melilite Sr2CoSi2O7 by r²SCAN+U -> theoretical least direct gap 3.76 eV
cubic CsClO4 (No. 216) by HSE06 -> theoretical least direct gap 7.39 eV
SrZn2P2 (P-3m1) by HSE06 -> theoretical least direct gap 1.79 eV [expt.: smallest direct gap 1.89 eV (powder, diffuse reflectance)]
CsTe2S4 (No. 14) by HSE06 -> theoretical least direct gap 1.53 eV, theoretical band gap with spin-orbit coupling 1.52 eV